Computed values

AlGaIn2O6 (P-6m2, hexagonal), +1.6% uniaxial strain along [0001]; DFT-LDA; electron effective mass m*: 0.21 m0
α-H2NNa (Fddd, orthorhombic); GGA-PBEsol; mean atomic volume: 11.1 Å3/atom [experiment: volume = 11.79 Å³/atom (diffraction)]
MnSe2 (Pa-3, cubic), no spin; DFT-LDA (remark: doubtful: it includes the strain energy of another functional's geometry); E − EFM (FM-initialized reference): 121.2 meV per Mn atom
FeZn3C4 (Immm); GGA-PBEsol; formation energy from the elements: 0.76 eV atom⁻¹